Calculated properties

(100)-oriented ordered Sn0.25Si0.75 surface in No. 12, 13.2 Å film, hydrogen-capped; LAK; ionization energy: 4.87 eV
ordered Ga0.4Al0.6Sb in No. 44, neutral Al antisite on the Sb site (next to 4 Al), 30-atom cell, from the pure elements; DFT (PBEsol) (remark: doubtful); formation energy: 2.30 eV
(11-20)-oriented Ga2PBi surface in No. 160, 8.4 Å film; DFT (PBEsol); theoretical band gap: 0.66 eV
HgAg3 in No. 221; DFT (PBE); V/N: 18.8 Å³ per atom
CsKBr2 in P-3m1; HSE06@PBE; theoretical band gap: 5.51 eV
MgZnO2 in P4/mmm, under -0.75% of biaxial strain in the (001) plane; HSEsol; theoretical maximum gap around the Fermi energy: 3.449 eV; theoretical energy separation between the highest filled and lowest empty states: 3.449 eV [observed: MgZnO2 (alloy, P63mc): band gap 4.5 eV (film)]
Cd3HgS2Se2 in Cm; PET-OMAD-S+D3(BJ) (machine-learned potential); polycrystalline shear modulus in the Voigt-Reuss-Hill approximation: 13.36 GPa; Young's modulus (Voigt–Reuss–Hill average): 37.29 GPa; ν_H: 0.396; polycrystalline longitudinal elastic wave velocity v_l: 3.549 km s⁻¹; S-wave velocity of the polycrystalline material: 1.476 km s⁻¹; Debye temperature from elastic constants: 168.4 K
γ-TiAl in P4/mmm, (110) surface, 6.0 Å film; DFT (PBE); surface energy γ: 1.70 J m⁻²
Sr3In in No. 225; RPBE; ν_H: 0.315
(111)-oriented L12 Au3Ag surface, 7.0 Å film; AM05; workfunction: 5.19 eV
(001)-oriented GeSi2 surface in No. 12, 22.5 Å film, hydrogen-capped; DFT-LDA; E_vac − E_CBM: 3.63 eV
rock salt BaTe in No. 225; DFT (PBEsol); heat of formation: -1.77 eV per atom [observed: formation enthalpy -266 kJ/mol (NaCl type (B1), 298 K)]
Nb2SeS3Br4 in No. 8, isolated sheet, 1 layer; r²SCAN+rVV10; ionization energy: 5.86 eV
AlB3N4 in No. 115, Hg at the B position (site 2 of 2), 8.33% Hg; r2SCAN meta-GGA; lattice parameter a: 2.746 Å; c-axis lattice parameter: 7.979 Å; mean dopant–neighbour distance over the 4 closest atoms: 2.022 Å; relative change in mean atomic volume: 8.652 %
(100)-oriented TiPtSi2 surface in No. 31, 8.1 Å film; DFT (PBEsol); mean nearest-neighbor separation: 2.493 Å; film thickness t from the outermost nuclear positions: 6.238 Å; shortest interatomic distance: 2.449 Å
HfSeTe in P-3m1, sheet, 4 layers; PBE+D3(BJ); mean nearest-neighbor separation: 2.736 Å; thickness excluding van der Waals radii: 22.44 Å; average layer spacing d_avg: 6.311 Å
Hf5NbC6 in P-3m1, W substituting for Nb, 1 in 4; DFT (PBEsol); DOS within ~0.4 eV of E_F: 0.214 states/eV per atom
(100)-oriented Zr2PbSi surface in No. 31, 6.0 Å film; MACE-MPA-0 (machine-learned potential); surface energy γ: 1.30 J m⁻²
ordered Si0.5Ge0.5 in No. 160; PET-OMat-S (machine-learned potential); heat of formation: 0.02 eV per atom
(010)-oriented brookite TiO2 surface in No. 61, 9.3 Å film; HSE06 hybrid DFT; ionization energy: 8.96 eV [observed: TiO2 (anatase, I41/amd): ionisation energy 7.3 eV (valence band maximum relative to vacuum)]
TaNbN in No. 157, neutral Nb vacancy defect, 27-atom cell, from the pure elements; MACE-MPA-0 (machine-learned potential); formation energy: 2.51 eV
(100)-oriented Ti2PtPdSi2 surface in No. 31, 7.6 Å film; r²SCAN+rVV10; workfunction: 4.63 eV
BaSrZr2O6 in No. 160; r2SCAN meta-GGA; V/N: 14.6 Å³ per atom
ilmenite TiFeO3 in R-3, (0001) surface, 9.2 Å film; DFT (PBEsol); net spin moment: 0.80 Bohr magnetons per atom
ordered Sn0.5Ge2.5N4 in No. 216, neutral Ge vacancy defect (6-fold site), 28-atom cell; DFT (PBE); maximum local spin moment: 0.235 Bohr magnetons
AlTaO4 in P2/c, (001) surface, 7.3 Å film; DFT (PBEsol); E_vac − E_CBM: 3.70 eV
(100)-oriented α-TiPt surface, 9.3 Å film; WC (remark: doubtful: it includes the strain energy of another functional's geometry); surface energy γ: 2.09 J m⁻²
Mg2ZnSSe2 in I-4m2, As substituting for Zn, 20% As; r2SCAN meta-GGA; theoretical maximum gap around the Fermi energy: 1.213 eV; theoretical energy separation between the highest filled and lowest empty states: 0.711 eV
(110)-oriented NiCuZn2 surface in No. 47, 8.3 Å film; r2SCAN meta-GGA (remark: doubtful); DOS within ~0.2 eV of E_F: 0.390 states/eV per atom
GaNbC2 in No. 186, neutral Ga vacancy defect, 32-atom cell; HSE03 (remark: doubtful: the moment doesn't fit the electron count, so bands are partly filled on this k-mesh); theoretical energy separation between the highest filled and lowest empty states: 0.000 eV; total magnetic moment per cell: 1.5 Bohr magnetons; maximum local spin moment: 0.185 Bohr magnetons
ScInO3 in No. 161; r2SCAN meta-GGA; theoretical band gap: 3.51 eV
ordered Al0.75Ga0.25H3 in No. 166; DFT (PBE); hole effective mass (harmonic mean over directions): 0.631 mₑ; polycrystalline shear modulus in the Voigt-Reuss-Hill approximation: 30.92 GPa; Young's modulus (Voigt–Reuss–Hill average): 70.83 GPa; highest phonon frequency at q = 0 for the cell used in the calculation: 1872 cm-1; energy relative to the composition-weighted average of AlH3 and GaH3 in their Fd-3m forms: 9.329 meV per atom